Computed values

Within GGA-PBEsol, B4N3P [Pmm2] (+2.4% [010] uniaxial strain) is found to have a volume of 7.3 A^3/atom.

Within r²SCAN, ordered ZnSe0.5Te0.5 [P3m1] is found to have a formation energy from the elements of -0.67 eV/atom.

Sc2AlN3 [C2/c] was studied in GGA-PBE, where its D_calc equals 4.143 g/cc, its average distance from each atom to its closest neighbor equals 2.140 angstrom, its cell length a equals 5.356 angstrom, its lattice parameter b equals 9.372 angstrom, its lattice parameter c equals 5.359 angstrom and its β angle of the conventional unit cell equals 108.7 deg.

MgCdSSe [P3m1] ((10-10) in-plane biaxial strain of -1.2%) was studied in GGA-PBE, where its static relative permittivity equals 8.6.

La2AuCoSb4 [P-4m2] ((001) in-plane biaxial strain of +0.75%) was studied in PET-OMat-S (machine-learned potential), where its energy relative to the unstrained structure equals 0.738 meV/atom and its ⟨σ_∥⟩ (tension positive) equals 0.625 GPa.

L12 PdCu3 [Pm-3m] (started as P4/mmm (form 2)) was studied in GGA-PBEsol (remark: doubtful: it includes the strain energy of another functional's geometry), where its E − E(P4/mmm, form 1) equals 3.22 meV/atom.

Within WC, TiHfSi [P63/mmc] is found to have a volume of 16.4 A^3/atom.

PdAuAl4 [R-3m] (P = 10 GPa) was studied in GGA-PBE, where its volumetric change equals -7.510 %.

hexagonal La2O2S ((10-10) in-plane biaxial strain of +2.4%) was studied in GGA-PBEsol, where its lowest ω_opt(Γ) (< 0 if imaginary) equals 98.18 cm⁻¹, its average high-frequency dielectric constant equals 5.357 and its isotropically averaged refractive index n(λ → ∞) equals 2.315. As measured, unstrained La2O2S (P-3m1) has an electronic permittivity of 4.67 and a refractive index of 2.21.

Within GGA-PBEsol, CrReS4 [P2/m] is found to have a theoretical band gap of 0.00 eV.

ZnN2O6 [Pa-3] ((110) in-plane biaxial strain of -3%) was studied in SevenNet-0 (machine-learned potential), where its energy relative to the unstrained structure equals 4.328 meV/atom and its ⟨σ_∥⟩ (tension positive) equals -1.853 GPa.

Within HSE06, a 2D slab of Sn4S2SeTe (same cell size and shape as Ge4S2SeTe) (remark: doubtful) is found to have a valence band maximum below the vacuum level of 4.50 eV.

Mn2HfTiO6 [R3] was studied in GGA-PBEsol, where its maximum local spin moment equals 4.336 μ_B.

Within rigid-ion Morse (force field), K2NiF4-type Sr2ZrO4 (-0.8% [001] uniaxial strain) is found to have an energy relative to the unstrained structure of 0.625 meV/atom and a uniaxial stress σ (positive in tension) of -1.596 GPa.

Within MACE-MPA-0 (machine-learned potential), B2 RuAl [Pm-3m] ((001) in-plane biaxial strain of -2.4%) (remark: without LO-TO splitting) is found to have a highest Γ-point phonon frequency of 318 cm⁻¹.

Within EAM (force field), Ag2CuAl [P4/mmm] (P = 16 GPa) is found to have a volume of 14.2 A^3/atom.